Crystal; Symmetry; System; Theory; Result; experiment
cubic spinel ZnAl2S4; -; -; r²SCAN; "shear modulus μ 51 GPa; modulus of elasticity 129 GPa"; -
cubic KTiO(OH)3; No. 198; -; HSE; ΔE_f -1.88 eV atom⁻¹; -
K2Ti(OH)6; R-3; -; r2SCAN+rVV10; mean atomic volume 9.6 Å3/atom; -
rhombohedral Sr2La2O5; No. 166; elements: metals; r²SCAN; minimum anti-site pair energy 0.40 eV; -
PbTiO4; P21/c; -; r2SCAN+rVV10; "ρ_calc 7.36 g/cm³; energy relative to the most stable decomposition products 55 meV/atom; energy of cohesion 5.39 eV atom⁻¹"; -
monoclinic Hg2Te2O7; No. 15; -; r²SCAN; compression modulus 88 GPa; -
rhombohedral ZrO2; No. 148; -; r²SCAN; calculated smallest valence-to-conduction band separation at the same k-point 4.49 eV; ZrO2 (monoclinic, P21/c): smallest direct gap 5.3 eV (electron energy loss spectroscopy)
Ba23PdMo8O48; P4/m; -; r2SCANh; ΔE_f -2.72 eV atom⁻¹; -
hexagonal Mg2Cu3Si(21-30); No. 194; -; r²SCAN; surface energy γ 1.52 J/m^2; -
orthorhombic Na3SbO; No. 36; -; r2SCAN+rVV10; compression modulus 26 GPa; -
monoclinic KLiNi6Sb2O12; No. 12; -; r2SCAN+U; "shear modulus μ 34 GPa; modulus of elasticity 88 GPa"; -
trigonal Sc3C2Cl; No. 164; -; r2SCAN+rVV10; ΔE_f -1.25 eV atom⁻¹; -